Simulation summary

formula  space group  case  theory  result  observed
ordered Ge₀.₁₂₅Si₀.₈₇₅  R3̄m, #166  substitutional magnesium impurity at the silicon site (next to 6 Si), on 1 of 28 sublattice sites  SG4  N(E) within ~0.4 eV of E_F 0.489 states/eV per atom  -
ordered Mg₀.₇₅Zn₀.₂₅O  Imm2, #44  (100) slab, 5.2 Å thick film  PBEsol  conduction band minimum below the vacuum level 2.88 eV  -
Mg3HfTi2N6  C2/m  (010) surface, 13.8 Å film  HSEsol  valence band maximum below the vacuum level 5.04 eV  -
Rb₂OsF₂Cl₄  C2/m, #12  -  TPSSh  calculated electronic gap between occupied and empty levels 1.474 eV; largest on-site spin moment 1.591 μB  -
Sc₃Se₂S  Immm, #71  (001) slab, 17.1 Å thick film  HSE06  calculated electronic band gap 0.00 eV  -
Hf2SSe3  Pmn21  sheet, 3 layers  HSE06+D3  calculated smallest direct gap 1.290 eV; reciprocal of the direction-averaged inverse hole effective mass 0.205 m0  bulk Hf2SSe3 (alloy, P-3m1): band gap = 1.35 eV (300 K, optical absorption edge)
barium tungsten nitride BaWN₃  C2/m, #12  -  r²SCAN  lattice constant a 13.84 angstrom; unit-cell parameter b 3.896 angstrom; length of lattice vector c 6.498 angstrom  -
ordered PtSSe₀.₈Te₀.₂  P3m1, #156  neutral missing sulfur atom (site 5 of 5), 45-atom supercell  r²SCAN+D3(BJ)  N(E) within ~0.4 eV of E_F 0.250 states/eV per atom  -
Ge3PO4F3  P1  neutral O vacancy (site 2 of 4), 33-atom cell, from the pure elements  SevenNet-l3i5 (machine-learned potential)  energy of formation 3.90 eV  -
V-Ru-Ir compound V₂Ru₃Ir₃  P6̄m2, #187  substitutional copper impurity at the iridium site, on 1 of 9 sublattice sites  r²SCAN  lattice constant a 5.382 angstrom; length of lattice vector c 4.291 angstrom; average of the 12 shortest interatomic distances from the doping site 2.673 angstrom; atomic volume change ΔΩ/Ω_0 -0.663 %  -
rubidium cobalt selenide RbCo₂Se₂  I4/mmm, #139  -  HSE06  magnetization M 1.00 μB/atom  -
lanthanum ruthenium iridium boride LaRuIrB₂  I4̄m2, #119  (100) slab, 7.8 Å thick film  PBEsol  surface formation energy 2.33 J m⁻²  -